DFT results

Calculations on rock-salt ScS (under an applied pressure of 7.5 GPa) with PBEsol yield a volume of 16.0 Å3/atom. Experimentally, ScS (Fm-3m) at ambient pressure has a volume of 17.23 Å³/atom (diffraction).
With PBEsol, we obtain for the mercury telluride HgTe in No. 216 a volume of 34.8 Å3/atom. In experiments on it, the volume is 33.85 Å³/atom (diffraction).
With LDA, we obtain for ordered Ge0.25Si0.75 in No. 160 a volume of 20.1 Å3/atom.
Calculations on Li in No. 225 with r²SCAN+rVV10 yield a volume of 20.4 Å3/atom. Experimentally, Li (Fm-3m) has a volume of 21.35 Å³/atom (diffraction).